First-principles data

## tin carbide (SnC) [P6_3mc, No. 186]
HSE06 results
calculated bandgap energy: 1.68 eV

## magnesium cadmium telluride (MgCdTe2) [P3m1, No. 156], under 8 GPa pressure
GW (G0W0 from PBE) results
calculated bandgap energy: 2.82 eV

## NaCl-type TiS
PBEsol results
calculated bandgap energy: 0.00 eV

## RuSe2 [Pnnm], on the lattice of FeSe2
PBE results
calculated bandgap energy: 0.64 eV
experiment: unstrained RuSe2 (pyrite, Pa-3): optical gap 1.0 eV (polycrystal)

## tetragonal ZrO2, (110)-plane biaxial strain: -2.4%
BLYP results
calculated bandgap energy: 3.95 eV
experiment: unstrained ZrO2 (tetragonal, P42/nmc): band gap 5.8 eV

## rhombohedral SnTe
HSE06 results
remark: doubtful: the step to a band edge, which was taken from another method's bands, may not hold here
calculated bandgap energy: 0.00 eV
experiment: SnTe (rock-salt, Fm-3m): band gap 0.3 eV (0 K, direct)

## cesium barium zirconium sulfide (Cs2BaZrS4) [P-3m1, No. 164], under 2 GPa pressure
PW91 results
calculated bandgap energy: 0.00 eV

## W3MoS8 [P-6m2], +2.4% uniaxial strain along [0001]
PBE+D3(BJ) results
calculated bandgap energy: 0.95 eV
experiment: Mo0.25W0.75S2 (alloy, P63/mmc): band gap 2.27 eV (1 layer, 300 K, scanning tunnelling spectroscopy)

## indium aluminum oxide (In3AlO6) [R3, No. 146], (0001)-plane biaxial strain: -3.6%
PBE+D2 results
calculated bandgap energy: 2.04 eV

## Ga3InAlN5 [Cm]
PBE results
calculated bandgap energy: 0.55 eV

## Cs6Cl5Br [Cmmm, No. 65]
PBE results
calculated bandgap energy: 4.98 eV

## LuAg2NiO4 [C2/m]
PBE results
calculated bandgap energy: 0.00 eV